Simulation summary

r2SCAN with spin–orbit coupling run on ordered Pb₂AsS₃I₀.₅Cl₀.₅ in Pmn2₁ finished: SOC-corrected r2SCAN band gap = 1.71 eV
r2SCAN with spin–orbit coupling run on CeHgBr6 in P-31m finished: SOC-corrected r2SCAN band gap = 1.07 eV
r2SCAN with spin–orbit coupling run on Na5SiP3 in P21/c finished: SOC-corrected r2SCAN band gap = 1.66 eV
r2SCAN with spin–orbit coupling run on AgNa₃O₂ in Ibam finished: SOC-corrected r2SCAN band gap = 1.52 eV
r2SCAN with spin–orbit coupling run on S₂Te in R3̄m finished: SOC-corrected r2SCAN band gap = 0.41 eV
r2SCAN with spin–orbit coupling run on F₄HgK₂ in Fdd2 finished: SOC-corrected r2SCAN band gap = 2.94 eV
r2SCAN with spin–orbit coupling run on skippenite (Bi₂Se₂Te) finished: SOC-corrected r2SCAN band gap = 0.08 eV; vs experimental value: Bi2Se2Te (alloy, R-3m): band gap 0.25 eV (ARPES at 10-80 K)
r2SCAN with spin–orbit coupling run on Cu₂H₃Rb in Cmcm finished: SOC-corrected r2SCAN band gap = 1.92 eV
r2SCAN with spin–orbit coupling run on C₃H₆N₈Na₂O₄ in P1̄ finished: SOC-corrected r2SCAN band gap = 3.31 eV
r2SCAN with spin–orbit coupling run on BeF₆KY in P2₁/m finished: SOC-corrected r2SCAN band gap = 8.40 eV
r2SCAN with spin–orbit coupling run on ZnGe2F6 in C2/c finished: SOC-corrected r2SCAN band gap = 4.66 eV
r2SCAN with spin–orbit coupling run on C₃₄H₄₂Cl₂N₂ in P1̄ finished: SOC-corrected r2SCAN band gap = 3.66 eV